crystal, symmetry, functional, remark, ω_max(Γ) [cm⁻¹], experiment
orthorhombic ScGaO3, Pnma, r²SCAN, without LO-TO splitting, 691, -
monoclinic NdSm2Ta3O12, P2_1/c, r²SCAN, without LO-TO splitting, 863, -
orthorhombic CaAg3F6, Cmmm, r²SCAN, without LO-TO splitting, 428, -
rhombohedral Y3BiO6, R-3, r²SCAN, without LO-TO splitting, 610, -
Sr2HfZrO6, P21/c, r²SCAN, without LO-TO splitting, 801, -
triclinic PbBi6O4(PO4)4, P-1, HSE06, without LO-TO splitting, 1064, -
trigonal Sr5LaAlHf3Ge2O18, P3, r²SCAN, without LO-TO splitting, 829, -
hexagonal barium monoaluminate, P6_3/mcm, r²SCAN, without LO-TO splitting, 1005, -
orthorhombic ZnInAlO4, Cmcm, HSE06, without LO-TO splitting, 792, -
tetragonal hafnium germanate, I4_1md, r²SCAN, without LO-TO splitting, 846, -
rhombohedral silver tantalate, R-3c, r²SCAN, without LO-TO splitting, 927, -
monoclinic CaLaNiTaO6, Pc, r2SCAN+U, without LO-TO splitting, 780, -
monoclinic lanthanum orthotantalate, P2/c, HSE06, without LO-TO splitting, 806, "LaTaO4 (P21/c): highest zone-centre phonon = 832 cm⁻¹ (polycrystal, 97.5% dense, infrared reflectivity fit)"
triclinic Mg2Hf3Zr2O12, P-1, r²SCAN, without LO-TO splitting, 762, -
triclinic PbLa6O4(PO4)4, P-1, r²SCAN, without LO-TO splitting, 1090, -
rhombohedral magnesium zirconium trioxide, R3c, HSE06, without LO-TO splitting, 752, -
orthorhombic GdSn22SbO48, Cmm2, r²SCAN, without LO-TO splitting, 775, -
monoclinic ZrTeO4, P2_1/c, r²SCAN, without LO-TO splitting, 776, -
tetragonal Hf2GeSiO8, I-4, r²SCAN, without LO-TO splitting, 866, -